When ZrRhPdAu (Pmmm) (+0.8% uniaxial strain along [010]) is calculated with GGA-PBEsol (remark: without LO-TO splitting), the highest optical phonon frequency at Γ is 199 cm⁻¹.
We ran r²SCAN on CaRhO₆Br (P312, no. 149) (remark: without LO-TO splitting) and found that its highest optical phonon frequency at Γ is 695 cm⁻¹.
We ran HSE06 on SnZrCl6 (R-3) (remark: without LO-TO splitting) and found that its highest optical phonon frequency at Γ is 327 cm⁻¹.
When BaGeAs₂O₈ (C2/m, no. 12) (biaxially strained by +1% in the (001) plane) is calculated with HSE06 (remark: without LO-TO splitting), the highest optical phonon frequency at Γ is 955 cm⁻¹.
We ran GGA-PBEsol on VPd3Cu2 (P4/mmm) (remark: without LO-TO splitting) and found that its highest optical phonon frequency at Γ is 276 cm⁻¹.
We ran GGA-PBEsol on B2 PdAl (sheared by +2.25% between the [110] and [001] axes) (remark: without LO-TO splitting) and found that its highest optical phonon frequency at Γ is 253 cm⁻¹.
When Ag₂SnF₆ (P-31m, no. 162) (constrained to the Na₂SnF₆ lattice) is calculated with GGA-PBEsol (remark: without LO-TO splitting), the highest optical phonon frequency at Γ is 574 cm⁻¹.
When Nowotny–Juza LiCdAs is calculated with GGA-PBEsol (remark: without LO-TO splitting), the highest optical phonon frequency at Γ is 263 cm⁻¹.
When TaNbCo₄Al₆ (I4/mmm, no. 139) (biaxially strained by +1% in the (100) plane) is calculated with PET-OMAD-S (machine-learned potential) (remark: without LO-TO splitting), the highest optical phonon frequency at Γ is 381 cm⁻¹.
When FeAlGe (P4/nmm, no. 129) (sheared by +4.5% between the [110] and [001] axes) is calculated with HSE06 (remark: without LO-TO splitting), the highest optical phonon frequency at Γ is 378 cm⁻¹.
When CsYS₂O₈ (P-3m1, no. 164) (constrained to the CsScS₂O₈ lattice) is calculated with r²SCAN (remark: without LO-TO splitting), the highest optical phonon frequency at Γ is 1309 cm⁻¹.
When Pd4Ni (I4/mmm) is calculated with GGA-PBEsol (remark: without LO-TO splitting), the highest optical phonon frequency at Γ is 247 cm⁻¹.
In the lab, unstrained TeO2 (alpha-TeO2 tetragonal, P41212) shows a highest zone-centre phonon of 784 cm⁻¹ (single crystal, polarized Raman). We ran GGA-PBEsol on alpha-TeO2 (P41212) (+2.4% uniaxial strain along [100], other dimensions held) (remark: without LO-TO splitting) and found that its highest optical phonon frequency at Γ is 723 cm⁻¹.
We ran optB88-vdW on Cd₄S₂SeTe (Cm, no. 8) (remark: without LO-TO splitting) and found that its highest optical phonon frequency at Γ is 253 cm⁻¹.
We ran MACE-MPA-0 (machine-learned potential) on HfIr2B2 (I4/mmm) (remark: without LO-TO splitting) and found that its highest optical phonon frequency at Γ is 518 cm⁻¹.
When W₄S₃Se₅ (P3m1, no. 156) (biaxially strained by -2.4% in the (0001) plane) is calculated with PET-OMAD-S+D3(BJ) (machine-learned potential) (remark: without LO-TO splitting), the highest optical phonon frequency at Γ is 430 cm⁻¹.
We ran r²SCAN on NbAgCo₄ (F-43m, no. 216) (constrained to the NbAgCu₄ lattice) (remark: doubtful; without LO-TO splitting) and found that its highest optical phonon frequency at Γ is 330 cm⁻¹.
When HfTiSe₂Te₂ (P3m1, no. 156) (biaxially strained by -2% in the (0001) plane) is calculated with rVV10 (remark: without LO-TO splitting), the highest optical phonon frequency at Γ is 278 cm⁻¹.
When Sn₃Ge₄C (P3m1, no. 156) (P = 6 GPa) is calculated with GFN1-xTB (tight binding) (remark: without LO-TO splitting), the highest optical phonon frequency at Γ is 685 cm⁻¹.
We ran GGA-PBEsol on V₃N (P6₃22, no. 182) (constrained to the W₃N lattice) (remark: without LO-TO splitting) and found that its highest optical phonon frequency at Γ is 592 cm⁻¹.
When GaAlB₂P₄ (Amm2, no. 38) is calculated with r²SCAN (remark: without LO-TO splitting), the highest optical phonon frequency at Γ is 678 cm⁻¹.
When Ti₂MoRu (P4/mmm, no. 123) is calculated with HSE03+SOC (remark: without LO-TO splitting), the highest optical phonon frequency at Γ is 339 cm⁻¹.
We ran PBEsol+SOC on AlB2-type NbB2 (P6/mmm) (remark: without LO-TO splitting) and found that its highest optical phonon frequency at Γ is 812 cm⁻¹.
We ran HSE06 on ZrNi₂P₂ (I4/mmm, no. 139) (biaxially strained by +0.5% in the (100) plane) (remark: without LO-TO splitting) and found that its highest optical phonon frequency at Γ is 479 cm⁻¹.
When Ag₂CdGeSeTe₃ (Cm, no. 8) (under uniaxial strain of +1% in the [100] direction) is calculated with r²SCAN (remark: without LO-TO splitting), the highest optical phonon frequency at Γ is 238 cm⁻¹.
When ZrS (I4₁md, no. 109) is calculated with CHGNet 0.3.0 (machine-learned potential) (remark: without LO-TO splitting), the highest optical phonon frequency at Γ is 249 cm⁻¹.
We ran vdW-DF-cx on CdHgZn2S4 (P-42m) (+5.4% shear strain between [110] and [001]) (remark: doubtful: the differences between the cells may be largely numerical noise or rounding; without LO-TO splitting) and found that its highest optical phonon frequency at Γ is 304 cm⁻¹.
When CaAl2P2 (R-3m) is calculated with SevenNet-0 (machine-learned potential) (remark: without LO-TO splitting), the highest optical phonon frequency at Γ is 372 cm⁻¹.
We ran r²SCAN on Sc₄Si₃GeO₁₄ (Pm, no. 6) (remark: without LO-TO splitting) and found that its highest optical phonon frequency at Γ is 1045 cm⁻¹.
When 1T-SiTe₂ (+2.4% equibiaxial strain in (0001), other strain components zero) is calculated with LDA (remark: without LO-TO splitting), the highest optical phonon frequency at Γ is 309 cm⁻¹.
When MoPt2Zn (P4/mmm) (on the lattice of MoRh2Zn) is calculated with PET-OMat-S (machine-learned potential) (remark: without LO-TO splitting), the highest optical phonon frequency at Γ is 247 cm⁻¹.
When HfCo₂Cu (P4/mmm, no. 123) is calculated with GGA-PBEsol (remark: without LO-TO splitting), the highest optical phonon frequency at Γ is 253 cm⁻¹.